DFT results

formula; space group; case; experimental value; method; remark; result
rhombohedral rubidium germanium iodide; R3m; -; RbGeI3 (Pm-3m): volume 43.07 Å³/atom (diffraction); GGA-PBEsol; -; V/N 39.4 Å³ per atom
calcite-type GaBO3; R-3c; +3% biaxial strain in the (0001) plane; -; GGA-PBEsol; -; ⟨σ∥⟩ (tension positive) 13.69 GPa
zinc-blende cadmium telluride; -; -; transverse speed of sound 1.7 km/s (zincblende, 300 K), Debye temperature 160 K (cubic); r²SCAN; -; "polycrystalline transverse sound velocity 1.583 km s⁻¹; elastic-constant Debye temperature TD 161.4 K"
trigonal As1 Ga1 In1 Sb1; P3m1; -; -; GGA-PBE; doubtful; "Hill shear modulus 24.80 GPa; aggregate Young's modulus Y (VRH) 63.13 GPa; elastic modulus C11 81.48 GPa; elastic modulus C12 35.38 GPa; elastic modulus C13 20.78 GPa; elastic modulus C33 100.1 GPa"
cubic boron nitride; F-43m; -; band gap 6.2 eV (cubic, indirect); revPBE+D3(BJ); -; calculated band gap 4.47 eV
SrSnO2; R3m; -; -; GGA-PBE; doubtful; average electron effective mass 0.60 m₀
monoclinic O6 Sn1 Te2; P2_1/c; lattice fixed to that of Te2TiO6; -; PW91; -; calculated direct gap Eg,dir 3.680 eV
orthorhombic Ni1 Si2 Zr1; Pmn2_1; -1% (010) biaxial strain; -; SCAN; -; calculated band gap 0.00 eV
tetragonal Ge1 Pb3; P-4m2; at p = 1 GPa; -; GGA-PBEsol; -; N(E) within ~0.2 eV of EF 0.239 states/eV per atom
monoclinic ordered NiGe0.125Si0.875; Cm; -; -; GGA-PBE; -; "lattice constant a 11.30 Å; b lattice parameter 6.720 Å; c-axis lattice parameter 5.228 Å; density ρ 6.178 g cm⁻³; ⟨dNN⟩ 2.296 Å; lattice parameter β (conventional cell) 90.06 °"
CuPt-ordered GaP0.5As0.5; -; -; -; GGA-PBEsol; -; V/N 21.8 Å³ per atom
Na3NbO8; I-42m; -; -; SevenNet-0 (machine-learned potential); without LO-TO splitting; highest phonon wavenumber at q = 0 (without LO–TO splitting) 852 cm-1
antifluorite copper(I) telluride; -; -; -; PET-OMat-S (machine-learned potential); without LO-TO splitting; highest phonon wavenumber at q = 0 (without LO–TO splitting) 109 cm-1
B2 RuTi; Pm-3m; -; -; GGA-PBE; without LO-TO splitting; highest phonon wavenumber at q = 0 (without LO–TO splitting) 218 cm-1
orthorhombic Fe1 Mn1 Ni9 Pt1; Amm2; -; -; GGA-PBEsol; -; heat of formation -0.07 eV atom⁻¹
Sc2Ga2Al3N7; Cm; -1.2% biaxial strain in the (001) plane; -; revPBE; -; calculated direct gap Eg,dir 2.480 eV
tetragonal Bi1 Cu1 In1 Zr1; P4/nmm; +1% (001) biaxial strain; -; MACE-MPA-0 (machine-learned potential); -; V/N 21.7 Å³ per atom
gahnite (zinc aluminate); -; -; volume 9.44 Å³/atom (diffraction); DFT-LDA; -; V/N 9.2 Å³ per atom
β-MgPd3; Pm-3m; -; -; DFT-LDA; -; V/N 14.5 Å³ per atom
BiRuO3; R3c; +1% biaxial strain in the (0001) plane; -; WC; -; N(E) within ~0.2 eV of EF 0.606 states/eV per atom
monoclinic Fe3 Ga2 Mn3; C2/m; +2.4% (010) biaxial strain; -; GGA-PBEsol; -; "lattice constant a 8.047 Å; b lattice parameter 3.483 Å; c-axis lattice parameter 7.560 Å; density ρ 8.396 g cm⁻³; ⟨dNN⟩ 2.469 Å; shortest Fe–X distance (X in the first shell) 2.470 Å"
As2SiWO8; Pm; -; -; HSE06@PBE; -; calculated band gap 3.68 eV
TaSnPt2S8; P2/m; -; -; r²SCAN+D3(BJ); -; "density ρ 6.435 g cm⁻³; ⟨dNN⟩ 2.428 Å; lattice constant a 5.582 Å; b lattice parameter 7.220 Å; c-axis lattice parameter 6.060 Å; lattice parameter β (conventional cell) 90.48 °"
trigonal ordered Cd0.5Zn0.5Te; P3m1; uniaxial ε_[11-20] = +1.5%, ε⊥ = 0; -; GGA-PBEsol; -; "energy relative to the unstrained structure 1.286 meV/atom; uniaxial stress (+ tensile, − compressive) 0.994 GPa"
monoclinic Co2 Fe3 Pd5; C2/m; (100)-plane biaxial strain: +1.6%, cell clamped out of plane; -; GGA-PBE; -; total magnetic moment per atom 1.46 μB per atom
trigonal ordered MoS1.5Se0.5; P3m1; uniaxial [1-100] strain of +3%; MoS1.5Se0.5 (alloy, P63/mmc): optical gap 1.79 eV (1 layer, photoluminescence); rSCAN; -; calculated band gap 0.63 eV
Li2CoMnO4; I-4m2; -; -; PW91; -; V/N 8.5 Å³ per atom
monoclinic Br6 Cs5 Rb1; P2/m; -; -; GGA-PBE; -; bulk elastic modulus 13 GPa
rhombohedral In1 N5 Sc2 Y2; R3m; (11-20)-plane biaxial strain: -4.5%, cell clamped out of plane; -; AM05; -; calculated direct gap Eg,dir 0.977 eV
orthorhombic silica; Fddd; uniaxial [001] strain of +3.6%; SiO2 (amorphous): electron mass 0.5 m_e (film, tunnelling effective mass, thermally grown thin oxide, Fowler-Nordheim tunnelling); GGA-PBEsol; -; average electron effective mass 0.52 m₀
orthorhombic Co2 Pt1 Ru1 Si8; Pmm2; -; -; revPBE; doubtful: it includes the strain energy of another functional's geometry; heat of formation -0.35 eV atom⁻¹
WMo3; P4/mmm; -; -; GGA-PBEsol; -; V/N 15.4 Å³ per atom